Q: What does GGA-PBE give for a neutral Cu vacancy defect (Vac_Cu) in LaCuOTe (P4/nmm, tetragonal) (32-site supercell)?
A: The calculated largest eigenvalue gap in the neighborhood of the Fermi level is 1.304 eV and the calculated E_LUMO − E_HOMO is 0.000 eV.
In experiments on undoped LaCuOTe (P4/nmm), the band gap is 2.29 eV (powder, 293 K, diffuse reflectance).

Task: estimate the PET-MAD-S 1.6 (machine-learned potential) result for YSc2Al3N6 (Cm, monoclinic).
Answer: largest normal-mode wavenumber at the simulation cell's Brillouin-zone center 770.5 cm^-1 and excess enthalpy over a mechanical mixture of C2/m YSc5N6 and C2/m YAl5N6 100.0 meV per atom

Task: estimate the HSE06 hybrid DFT result for the (001) surface plane of B1 KF (slab thickness = 21.3 Å).
Answer: valence band maximum below the vacuum level 7.6 eV
Measurements on KF (Fm-3m) find an ionisation energy of 10.44 eV (photoelectric threshold).

Task: estimate the rev-vdW-DF2 result for an I dopant on a Se site (I_Se) (site 4 of 4) in Cd7HgSe6Te2 (Amm2, orthorhombic) (substitution level 1/12) (remark: doubtful: it includes the strain energy of another functional's geometry).
Answer: ΔE_sub 0.3 eV

Task: estimate the GGA-PBEsol result for a neutral W vacancy defect (Vac_W) in a sheet of WS2 (36-site supercell).
Answer: thickness t measured between outermost atomic centres 3.135 Å, average nearest-neighbor outward relaxation at the defect site 0.033 Å and maximum host-atom displacement 0.055 Å

Q: What does SevenNet-0 (machine-learned potential) give for SrYTiB2O7 (R3, rhombohedral)?
A: The enthalpy of formation is -2.9 eV atom⁻¹.

Q: What does GGA-PBE give for the (0001) surface plane of Sc2O3 (R-3c, rhombohedral) (slab thickness = 7.1 Å)?
A: The valence band maximum below the vacuum level is 8.3 eV.

Task: estimate the GGA-PBEsol result for CuNi2O4 (Fd-3m) (remark: doubtful: it includes the strain energy of another functional's geometry).
Answer: excess enthalpy over a mechanical mixture of Fd-3m Ni3O4 and Fd-3m Cu3O4 -107.4 meV per atom

Q: What does DFT-LDA give for Ge7Si3 (Cm)?
A: The calculated largest eigenvalue gap in the neighborhood of the Fermi level is 0.429 eV and the calculated E_LUMO − E_HOMO is 0.429 eV.

Q: What does PBE+D3(BJ) give for a nanosheet of In2Te3 (R-3m, rhombohedral) (3 ML)?
A: The cleavage energy E_cl is 0.6 J m-2.

Q: What does GGA-PBEsol give for the (100) surface of NaGeNO (Pca21) (14.0 Å film)?
A: The E_surf is 1.1 J m-2.

Q: What does PBEsol+D3 give for a neutral In vacancy defect (Vac_In) in ordered In0.5Ga0.5P (P3m1, trigonal) (36-atom cell, μ_i = μ_i(pure element)) (remark: doubtful: it includes the strain energy of another functional's geometry)?
A: The energy of formation is 3.6 eV.

Task: estimate the HSE06@PBE result for the (100) surface of SnSiO4 (Pmn21) (4.4 Å film).
Answer: EA 6.8 eV

Q: What does HSE06 hybrid DFT give for Cd6ZnHgSe8 (P1, triclinic)?
A: The calculated VBM–CBM gap is 1.4 eV.

Task: estimate the PET-OMAD-S (machine-learned potential) result for GaAlO3 (R3c, rhombohedral).
Answer: volume per atom 9 A^3/atom

Q: What does DFT-LDA give for an As dopant on a S site (As_S) (site 5 of 5) in Sn3S5Se (P3m1, trigonal) (substitution level 1/20)?
A: The net μ_spin per cell is 0.944 Bohr magnetons and the highest spin moment of any atom is 0.162 Bohr magnetons.

Q: What does GGA-PBEsol give for GeSi4C (P3m1, trigonal)?
A: The enthalpy of formation is 0.3 eV atom⁻¹.

Task: estimate the GGA-PBE result for MgSnO2 (P2_1/m, monoclinic).
Answer: low-frequency dielectric constant 10

Task: estimate the GGA-PBEsol result for the (010) surface of AgBiS (Pnma) (6.6 Å film) (remark: doubtful: it includes the strain energy of another functional's geometry).
Answer: E_surf 0.2 J m-2

Q: What does DFT-LDA give for the (001) surface of PdAs2 (C2/c) (5.3 Å film)?
A: The E_vac − E_F is 5.2 eV.

Task: estimate the PET-OMat-S (machine-learned potential) result for Mg substituting for Ga in Ga2Al5As7 (P1) (1 in 4).
Answer: ΔE_sub 0.2 eV

Q: What does GGA-PBEsol give for the (100) surface plane of ordered Ga0.8Al0.2P (I-4m2, tetragonal) (slab thickness = 7.7 Å)?
A: The valence band maximum below the vacuum level is 5.4 eV.

Q: What does HSE06@PBE give for the (100) surface plane of θ-Al2O3 (C2/m, monoclinic) (slab thickness = 5.7 Å)?
A: The EA is 2.1 eV.
As measured, Al2O3 (phase not stated) has an electron affinity of 1.92 eV.

Q: What does DFT-LDA give for the (11-20) surface plane of Si2CGe (P3m1, trigonal) (slab thickness = 3.4 Å)?
A: The valence band maximum below the vacuum level is 5.0 eV.

Q: What does PET-MAD-S 1.6 (machine-learned potential) give for Ta2V3Si (P63/mmc)?
A: The enthalpy of formation is -0.4 eV atom⁻¹.

Task: estimate the GGA-PBE result for a neutral Sb-on-Ru antisite (Sb_Ru) in Ru3Sb (Pm-3m, cubic) (32-site supercell).
Answer: density of states within about 0.4 eV of the Fermi energy 1.374 states/eV per atom

Task: estimate the LDA+U result for Bi2NbVO8 (I-4m2).
Answer: volume per atom 15 A^3/atom

Task: estimate the GGA-PBEsol result for Ga2Al3AsSb4 (R3m, rhombohedral) (remark: doubtful: the gap is so narrow that the bands may be inverted).
Answer: harmonic average of the effective mass of holes over crystal directions 0.103 m_e

Task: estimate the PBE+D3(BJ) result for a (100) slab of Mg3H2Cl4 (about 7 Å thick, orientation given in the ordered crystal's axes, with bromine in place of the outermost chlorine).
Answer: EA 3.2 eV

Task: estimate the GGA-PBE result for the (100) surface plane of Hf2Zr4C3N3 (C2/m, monoclinic) (slab thickness = 14.7 Å).
Answer: E_vac − E_F 3.2 eV

Q: What does rev-vdW-DF2 give for a neutral Bi vacancy defect (Vac_Bi) in rucklidgeite (PbBi2Te4) (28-atom cell, μ_i = μ_i(pure element))?
A: The energy of formation is 2.5 eV.

Task: estimate the PBE+D3(BJ) result for a neutral Bi vacancy in NaBi3 (P63/mmc) (24-atom cell).
Answer: density of states within about 0.4 eV of the Fermi energy 0.461 states/eV per atom